Calculated properties

Compound & Space group & Case & Theory & Remark & Result & expt. \\
\hline
SnGeSi2O8 & #10 & uniaxial strain ∥ [010]: +3% & HSE06@PBE & - & computed minimum vertical band gap 3.794 eV & - \\
CdCoO3 & Pm-3m & - & PW91 & - & computed E_gap 0.00 eV & - \\
WMo3S4Se4 & Pm & +2% biaxial strain in the (001) plane & SCAN & - & harmonic mean of the directional hole effective masses 0.783 m_e & - \\
Ti3Mn3Sn2 & #187 & - & SevenNet-l3i5 (machine-learned potential) & - & lowest zone-center optical phonon frequency (negative if imaginary) 68.69 1/cm & - \\
ordered CdS0.8Se0.2 & #160 & - & DFT-PBE & - & a-axis length 4.227 Å; c-axis lattice parameter 51.83 Å; density 4.779 g/cc; average nearest-neighbor distance 2.575 Å & - \\
AlSbO4 & #113 & - & CHGNet 0.3.0 (machine-learned potential) & - & mean atomic volume 10.7 Å^3/atom & - \\
ordered In0.75Ga0.25P & #215 & - & revPBE+D3(BJ) & - & computed minimum vertical band gap 0.905 eV & In0.75Ga0.25P (P63mc): band gap = 1.6 eV (nanostructure, 10 K, photoluminescence assigned to band-to-band emission) \\
MoNi & #123 & - & DFT-r2SCAN & - & formation energy from the elements 0.05 eV atom⁻¹ & - \\
IrSn2 & #225 & at a pressure of 2 GPa & PET-OMat-S (machine-learned potential) & - & lowest zone-center optical phonon frequency (negative if imaginary) 141.2 1/cm & - \\
TiTa5Ru6 & #10 & - & AM05 & doubtful: it includes the strain energy of another functional's geometry & formation energy from the elements -0.40 eV atom⁻¹ & - \\
Cu2ZnSiO4 & P-3m1 & - & DFT-PBE & - & D(E) averaged from about 0.2 eV below to about 0.2 eV above E_F 0.341 states/eV per atom; spin polarization P close to the Fermi level -25.11 %; maximum site-projected spin moment 0.102 μB & - \\
CdTiO2Se & #123 & - & MACE-MPA-0 (machine-learned potential) & without LO-TO splitting & highest phonon wavenumber at q = 0 (without LO–TO splitting) 404 1/cm & - \\
Ti2GeO6 & C2 & - & MACE-MPA-0+D3(BJ) (machine-learned potential) & - & formation energy from the elements -2.68 eV atom⁻¹ & - \\
PdZnPb8 & #21 & (010)-plane biaxial strain: +1.6% & PET-OMAD-S (machine-learned potential) & - & mean atomic volume 28.0 Å^3/atom & - \\
HfMoTi2O8 & #65 & - & optB88-vdW & - & magnetic moment per atom 0.17 μ_B/atom & - \\
Hf2P3I3 & #6 & +1.6% (001) biaxial strain, out-of-plane dimension fixed & DFT-PBE & - & D(E) averaged from about 0.2 eV below to about 0.2 eV above E_F 0.191 states/eV per atom & - \\
Ti2Ni2AlSb & #160 & +1.6% (0001) biaxial strain, out-of-plane dimension fixed & DFT-PBEsol & doubtful & harmonic mean of the directional hole effective masses 0.898 m_e & - \\
InGaAl2O6 & #146 & (0001)-plane biaxial strain: +1.2% & DFT-PBE & - & a-axis length 5.114 Å; c-axis lattice parameter 13.62 Å; density 5.402 g/cc; average nearest-neighbor distance 1.944 Å; shortest Al–X distance (X in the first shell) 1.896 Å; longest Al–neighbour distance in the first coordination sphere 2.027 Å & - \\
ordered Pt2Ge0.25Si0.75 & #10 & - & rSCAN & doubtful: it includes the strain energy of another functional's geometry & formation energy from the elements -0.66 eV atom⁻¹ & - \\
MgY2O4 & I4/mmm & - & DFT-r2SCAN & - & density 5.305 g/cc; average nearest-neighbor distance 2.030 Å; a-axis length 3.762 Å; c-axis lattice parameter 11.77 Å; average distance from the Y site to its 9 nearest neighbors 2.543 Å & - \\
TiS2 & #164 & - & PBE+D3(BJ) & - & K_0 48 GPa & bulk modulus = 45.9 GPa (by x-ray diffraction under pressure) \\
MgNiH2 & #123 & (001)-plane biaxial strain: +1% & PET-OMAD-S (machine-learned potential) & - & strain energy per atom 1.112 meV/atom; half-trace of the in-plane stress tensor (compression negative) 2.229 GPa & - \\
Si3P4 & #176 & - & DFT-HSE06 & doubtful: the step to a band edge, which was taken from another method's bands, may not hold here & computed E_gap 0.55 eV & - \\
Y2Sc3AlN6 & #12 & - & GW (G0W0@PBEsol) & - & computed E_gap 0.96 eV & - \\
SnSi5C4Ge2 & #156 & - & GFN1-xTB (tight binding) & - & K_0 126 GPa & - \\
Ti4SeS7 & - & sheet, +1.5% uniaxial strain along a shortest lattice vector & DFT-PBE & doubtful: the cells may differ in a second way, such as a distortion that only some of them made, so their differences needn't come from the stated change & E_vac − E_VBM 5.66 eV & - \\
B2 W0.5Mo0.5 & - & - & DFT-PBEsol & - & D(E) averaged from about 0.2 eV below to about 0.2 eV above E_F 0.535 states/eV per atom & - \\
L11 NiCu & #166 & - & DFT-PBEsol & - & mean atomic volume 10.7 Å^3/atom & - \\
V2CrTa3C6 & #12 & (100)-plane biaxial strain: +2.4% & DFT-PBEsol & - & D(E) averaged from about 0.4 eV below to about 0.4 eV above E_F 0.479 states/eV per atom; spin polarization P close to the Fermi level 9.88 %; maximum site-projected spin moment 1.624 μB; half-trace of the in-plane stress tensor (compression negative) 14.68 GPa & - \\
NaTl-type LiAl & - & (001)-plane biaxial strain: +1.5% & DFT-r2SCAN & without LO-TO splitting & highest phonon wavenumber at q = 0 (without LO–TO splitting) 361 1/cm & - \\
HfTiV2O8 & #8 & - & DFT-HSE06 & - & maximum site-projected spin moment 0.724 μB & - \\
ordered In0.25Ga0.75P & #8 & - & PET-MAD-S 1.6 (machine-learned potential) & - & mean atomic volume 21.5 Å^3/atom & - \\